| Crystal | Symmetry | System | Method | Energy of formation [eV/atom] | expt. |
|---|---|---|---|---|---|
| TiFeAl2 | No. 139 | - | r²SCAN | -0.23 | - |
| Ag6Au2Te3S | Imm2 | - | r2SCAN+rVV10 | -0.04 | - |
| corundum-type In2O3 | No. 167 | nonmagnetic calculation | r2SCAN+U | -1.92 | In2O3 (α, R-3c): formation enthalpy = -925.92 kJ/mol, or -1.9193 eV/atom (298 K) |
| SrCu2S2 | No. 141 | - | r²SCAN | -1.08 | - |
| AlTiTaO6 | Pnc2 | - | r²SCAN | -3.23 | - |
| CrIr2O7 | No. 129 | - | r2SCAN+rVV10 | -1.03 | - |
| Be2SiO4 | I-4 | - | r²SCAN | -2.90 | Be2SiO4 (R-3): formation enthalpy = -2117 kJ/mol (298 K, NIST-JANAF thermochemical tables) |
| HoGaBr6 | No. 2 | - | r2SCAN+rVV10 | -1.50 | - |
| CdBeO2 | I-42d | - | r²SCAN | -2.01 | - |
| stannite-type Cu2CdSnS4 | - | - | r2SCANh | -0.56 | - |
| Al2WN4 | No. 148 | - | r²SCAN | -1.08 | - |
| Cu3GeSi2O9 | No. 51 | - | r2SCAN+U | -1.93 | - |